Computed values

formula	symmetry	case	functional	result	measured
Ba4S4SnTe	P1, no. 1	-	r²SCAN+rVV10	mean atomic volume 33.9 A^3/atom	-
Lu2CrTh3O12	Cmme	-	DFT (r2SCAN)	E_f -3.57 eV atom⁻¹	-
AlN3Ti4	P6_3/mmc, no. 194	spin-orbit: if heavy	DFT (r2SCAN)	electrical resistivity due to phonon scattering at 300 K in the direction of highest conductivity (r²SCAN plus any spin-orbit coupling correction) 43.85 micro-ohm cm; r2SCAN electrical resistivity anisotropy ratio (max/min, including any SOC correction) 1.04; phonon-limited resistivity at 77 K from the Ziman formula (r2SCAN, including any spin-orbit correction) 2.58 micro-ohm cm; phonon-limited TCR at 300 K (r2SCAN, including any SOC correction) 0.464 % per K; τ_Drude (300 K, r2SCAN, SOC-corrected where applicable) 39.5 fs; plasma frequency ωp (r²SCAN, with any spin-orbit correction) 1.66 eV	-
Cr2MnO6	P4_2/mnm, no. 136	-	DFT (r2SCAN)	largest atomic magnetic moment 2.57 Bohr magnetons; volume magnetization μ0M 0.97 T; absolute spin polarisation at the Fermi level 100 %; energy of the lowest non-ferromagnetic order relative to the ferromagnetic state 14 meV per magnetic atom	-
GaO3Tl	P6_3/mmc, no. 194	-	r²SCAN, of the electrons alone, at long wavelengths	Δn 0.007; index of refraction 2.307	-
BiFe2SbO6	R3	-	HSE06, on the structure from r²SCAN+U, of the electrons alone, at long wavelengths	Δn 0.148; index of refraction 2.402	-
GaN5	Cm, no. 8	-	r²SCAN with independent particles and HSE06's gap, at long wavelengths	independent-particle birefringence Δn in the long-wavelength limit 0.298; index of refraction n(λ → ∞) at the independent-particle level 1.78	-
rock-salt ClLi	-	-	DFT (r2SCAN)	E_f -2.07 eV atom⁻¹	formation enthalpy -408.5 kJ/mol (compiled standard enthalpy)
GeSi4W7	P4/nmm, no. 129	-	DFT (r2SCAN)	E_f -0.11 eV atom⁻¹	-
Bi3IrO7	Cmcm, no. 63	-	DFT (r2SCAN)	mean atomic volume 14.0 A^3/atom	-
Au3Cs	R-3m, no. 166	-	DFT (r2SCAN)	middle principal plasma frequency normalised by the highest 1; solar absorptivity of a planar surface 42 %; plasmonic quality factor −ε1/ε2 at 1550 nm 6.69; R at 1550 nm 84 %; reflectance contrast between polarisations at 1550 nm 39 points	-
Cu2GeMg	Cmcm, no. 63	-	DFT (r2SCAN)	phonon-limited electrical resistivity at 300 K in the lowest-resistivity direction 7.15 micro-ohm cm; electrical resistivity anisotropy ratio (max/min) 3.98; phonon contribution to the resistivity at 77 K (Ziman formula, r2SCAN meta-GGA) 1.89 micro-ohm cm; temperature coefficient of the phonon-limited resistivity at 300 K in r2SCAN 0.357 % per K; Drude mean free time of electrons at 300 K from the r2SCAN functional 12.5 fs; plasma energy ħω_p (r2SCAN) 6.02 eV	-
MnNiSn	F-43m, no. 216	-	Meep, on r²SCAN	dense-line contrast of the mask 93.7 %; mask-induced best-focus difference between two pitches 11.3 nm	-
As2F7HfPr3	R3m, no. 160	-	DFT (r2SCAN)	E_f -3.54 eV atom⁻¹	-
Ag3Cu3P2S8	P1, no. 1	-	perturbation theory (r²SCAN)	AMSET input high-frequency relative permittivity 7.5	-
Ga2Ge2Ir2RuZn(103) surface	Pnna, no. 52	-	DFT (r2SCAN)	surface energy per unit area 1.51 J/m2	-
Ge3N4	P31c	temperature: 300	DFT (r2SCAN)	c-axis κ_lat at 300 K from first-principles Boltzmann transport (r²SCAN) 59.21 W/(m K)	-
BN6O10P7	P1, no. 1	-	DFT (r2SCAN)	total magnetic moment per atom 0.00 μB per atom	-
ordered Hg0.5Zn0.5Se	Pna2_1, no. 33	temperature: 600, bands: hse06, carriers: electrons, doping: 19	strained cells' levels (r²SCAN, without spin-orbit coupling)	deformation potential constant E1 for electrons 5.2 eV	-
Ag2HgSiTe4	Pc, no. 7	-	perturbation theory (r²SCAN)	AMSET input high-frequency relative permittivity 10.1	-
AlGaOs	Fdd2, no. 43	-	HSEsol	total magnetic moment per atom 0.00 μB per atom	-
WFeSi	F-43m	-	r²SCAN+rVV10	mean atomic volume 13.9 A^3/atom	-
NaO9Sr2Ta3	P-3c1, no. 165	-	DFT (r2SCAN)	transparency bandwidth above the lowest plasmon energy 3.06 eV; width of the photon-energy range with indefinite permittivity 0.00 eV; chroma C* 86; lightness index L* 51; colour coordinate a* 63; CIE b* 59	-
CdO3Ti	Pmc2_1, no. 26	-	HSE06, on the structure from r²SCANh, of the electrons alone, at long wavelengths	HSE06 refractive index 2.348; birefringence Δn calculated with HSE06 0.030	-
Al2O9Re2	Cmc2_1, no. 36	-	DFT (r2SCAN)	E_f -2.28 eV atom⁻¹	-
Bi2O7Ti2	Ima2, no. 46	-	DFT (r2SCAN)	calculated direct gap Eg^dir 3.02 eV	Bi2O7Ti2 (pyrochlore, Fd-3m): band gap 2.8 eV (approximate)
Zr3C2Cl2	P-3m1	-	DFT (PBEsol)	E_f -1.42 eV atom⁻¹	-
delafossite CuInO2	R-3m, no. 166	-	r²SCAN+U+rVV10	incompressibility 142 GPa	-
AuCuDy	I4mm, no. 107	-	DFT (PBEsol)	shear modulus G 32 GPa; tensile modulus 87 GPa	-
Sr3LaBi3	Cc	-	AMSET without the carriers' screening of phonons (r²SCAN's bands fitted to HSE06's, with spin-orbit coupling)	AMSET-calculated electron mobility μe at 600 K 4 cm² V⁻¹ s⁻¹; peak n-type thermoelectric power factor S²σ at 600 K from AMSET 8.5 μW/(cm K²); AMSET-predicted Seebeck coefficient α at 600 K for 10¹⁹ cm⁻³ electron doping -376 μV K⁻¹; peak n-type ZT at 600 K with an assumed lattice thermal conductivity 0.43; electron mobility μe at 600 K along the second-highest-mobility axis (AMSET) 4 cm² V⁻¹ s⁻¹; polar optical phonon scattering rate of electrons in the pure crystal at 600 K 255.0 per ps	-
BaF6Ni2	P4/m, no. 83	-	r²SCAN+U	incompressibility 90 GPa	-
Hg2Y	P6/mmm, no. 191	-	DFT (r2SCAN)	largest atomic magnetic moment 0.14 Bohr magnetons; volume magnetization μ0M 0.04 T; absolute spin polarisation at the Fermi level 32 %; energy of the lowest non-ferromagnetic order relative to the ferromagnetic state 9 meV per magnetic atom	-